Calculated properties

tetragonal CaSnTe2 (P4/mmm) / revTPSS / electron band mass 0.09 mₑ
monoclinic Ag4ZrTe3S (Cm) / HSE06 / mean distance between the Zr site and its first-shell neighbors 2.415 Å
trigonal LiYSeTe (P3m1) / GGA-PBEsol / formation energy per atom -1.48 eV atom⁻¹
monoclinic Li4TeSeS4 (C2/m) / HSE06 / calculated band gap Eg 1.65 eV
chalcopyrite beryllium silicon nitride, +0.75% biaxial strain in the (100) plane / GGA-PBEsol / calculated band gap Eg 3.39 eV
monoclinic Mn2Fe2PdPt (P2/m) / MACE-MPA-0 (machine-learned potential) (remark: not the ground state) / Hill shear modulus 65.12 GPa / E_Hill 161.8 GPa / polycrystalline Poisson's ratio ν (Hill average) 0.243 / polycrystalline P-wave velocity 4.255 km/s / speed of sound (shear waves, polycrystal) 2.480 km/s / elastic Debye temperature θD 342.5 K
rhombohedral Cr2GaC (chromium gallium carbide) (R3m) / MACE-MPA-0 (machine-learned potential) / elastic stiffness constant C44 55.83 GPa / polycrystalline Poisson's ratio ν (Hill average) 0.306 / polycrystalline P-wave velocity 6.379 km/s / speed of sound (shear waves, polycrystal) 3.372 km/s / elastic Debye temperature θD 501.5 K
cubic Al3Ge (Pm-3m) / PBEsol+D3(BJ) / average DOS within approximately ±0.2 eV of the Fermi level 0.432 states/eV per atom
monoclinic CaZnP (C2/m), +3% uniaxial strain along [010], other dimensions held / HSE06 (remark: without LO-TO splitting) / highest phonon wavenumber at q = 0 (without LO–TO splitting) 280 cm-1
Sr2Ca2Ru4Si3Ge (I4mm) / r²SCAN / mass per unit volume 5.244 g/cm³ / mean nearest-neighbour (NN) spacing 2.631 Å / cell length a 6.072 Å / c-axis length 14.03 Å / average distance d_avg from Ge to the 4 nearest atoms 2.501 Å / average distance d_avg from Si to the 4 nearest atoms 2.393 Å
Sn2Ge5C (Cmm2), +0.8% biaxial strain in the (100) plane / AM05+SOC / average DOS within approximately ±0.2 eV of the Fermi level 0.139 states/eV per atom
orthorhombic SrCaAuCu (Amm2) / r²SCAN / mass per unit volume 6.045 g/cm³ / mean nearest-neighbour (NN) spacing 2.884 Å / cell length a 4.488 Å / length of lattice vector b 4.283 Å / c-axis length 11.10 Å / average nearest-neighbor distance at the 2-coordinate Cu site 2.646 Å
monoclinic Al2B4AsP5 (Cm) / MS-PBEl (remark: doubtful: it includes the strain energy of another functional's geometry) / alloy formation enthalpy from the P3m1 parent compounds AlB2As3 and AlB2P3 -1.253 meV/atom
trigonal CaAg2Se2 (P-3m1) / PET-OMAD-S (machine-learned potential) / Hill shear modulus 20.96 GPa / E_Hill 55.98 GPa / elastic stiffness constant C11 89.48 GPa / elastic stiffness constant C12 46.31 GPa / elastic stiffness constant C13 40.06 GPa / elastic stiffness constant C33 80.33 GPa
monoclinic Sr4MgAsP7 (Cm) / r²SCAN / mass per unit volume 3.390 g/cm³ / mean nearest-neighbour (NN) spacing 2.482 Å / cell length a 7.245 Å / length of lattice vector b 12.34 Å / c-axis length 7.847 Å / angle between the a and c axes of the conventional cell 111.4 °
Ru3As2 (P-3m1) / PBEsol+DMFT / largest long-lived d-shell local moment in the paramagnetic state 0.112 μ_B / largest instantaneous d-shell magnetic moment 1.474 μ_B / quasiparticle mass renormalisation 1.181
orthorhombic MnIr2 (Cmmm) / vdW-DF-C09 / average DOS within approximately ±0.2 eV of the Fermi level 0.987 states/eV per atom / spin polarization near the Fermi level 39.71 % / maximum spin magnetic moment on a single atom 2.586 μ_B
YAlSi (P-6m2) / GAM (remark: doubtful: it relaxed to a cell whose proportions differ from the given one's by over 8%) / bulk resistivity × MFP, c direction 51.74 10⁻¹⁶ Ω m²
tetragonal CuHf2Bi3 (P-4m2) / PET-OMat-S (machine-learned potential) / Hill shear modulus 36.57 GPa / E_Hill 95.26 GPa / elastic stiffness constant C11 107.3 GPa / elastic stiffness constant C12 68.94 GPa / elastic stiffness constant C13 57.11 GPa / elastic stiffness constant C33 144.4 GPa
rhombohedral WRu3Si4 (R3), on the lattice of WRu3Ge4 / r²SCAN / lowest zone-centre optic mode frequency (negative when imaginary) 122.3 cm-1
AlB2-type calcium disilicide, at 5 GPa / MACE-MPA-0 (machine-learned potential) (remark: without LO-TO splitting) / highest phonon wavenumber at q = 0 (without LO–TO splitting) 420 cm-1; vs measured: CaSi2 (layered Zintl phase, R-3m) at ambient pressure: highest zone-centre phonon 415 cm⁻¹ (powder, Raman spectroscopy)
cubic TiIrCoIn (F-43m), on the lattice of ScIrCoIn / GGA-PBEsol / lowest zone-centre optic mode frequency (negative when imaginary) 142.2 cm-1
monoclinic Rb2BaThS4 (P2/m), on the lattice of Rb2BaThSe4 / r²SCAN / static εr 18.3
rocksalt strontium selenide, -2.4% biaxial strain in the (001) plane / AM05 / calculated minimum direct band gap 2.568 eV; vs measured: unstrained SrSe (NaCl type, Fm-3m): smallest direct gap 4.47 eV (single crystal, 2 K, direct gap at X point)
monoclinic PdAs2 (palladium diarsenide) (C2/c) / LDA (remark: doubtful: the gap is so narrow that the bands may be inverted) / hole effective mass (harmonic mean over directions) 0.188 mₑ
monoclinic K2GeBr4 (C2/m), -0.5% biaxial strain in the (001) plane / B3PW91 / calculated band gap Eg 3.58 eV
Ta2Mo3VC3 (P3m1) / GGA-PBEsol / volume 12.5 Å³ per atom
rhombohedral KSr2InBr6 (R3) / HSE06 / calculated minimum direct band gap 4.473 eV / hole effective mass (harmonic mean over directions) 6.328 mₑ
tetragonal Nb4SiGe3Se4 (I-42m) / rVV10 / volume 19.8 Å³ per atom
marcasite iron(II) disulfide (Pnnm) / r²SCAN / cell length a 4.428 Å / length of lattice vector b 5.401 Å / c-axis length 3.380 Å / mass per unit volume 4.928 g/cm³ / mean nearest-neighbour (NN) spacing 2.213 Å / shortest center-to-vertex distance in the S coordination polyhedron 2.205 Å; vs measured: a = 4.447, b = 5.429, c = 3.385 Å (marcasite, single crystal, 160 K, Pnnm setting, single-crystal X-ray diffraction, on the paper's own axes), density 4.9 g/cm³ (marcasite, mineral specific gravity)
cristobalite-type germania (P4_12_12) / r²SCAN+D3(BJ)-ATM / lowest zone-centre optic mode frequency (negative when imaginary) 73.33 cm-1 / average ε∞ 2.824 / mean long-wavelength refractive index 1.680 / birefringence (ne − no) -0.006; vs measured: GeO2 (P42/mnm): electronic permittivity 4.4 (along c); GeO2 (hexagonal, P3121): size of the birefringence 0.04; GeO2 (phase not stated): refractive index 1.708 (at 589 nm, 4-coordinate polymorph)
rhombohedral BaNi3 (R-3m), -2% uniaxial strain along [0001] / WC / calculated band gap Eg 0.00 eV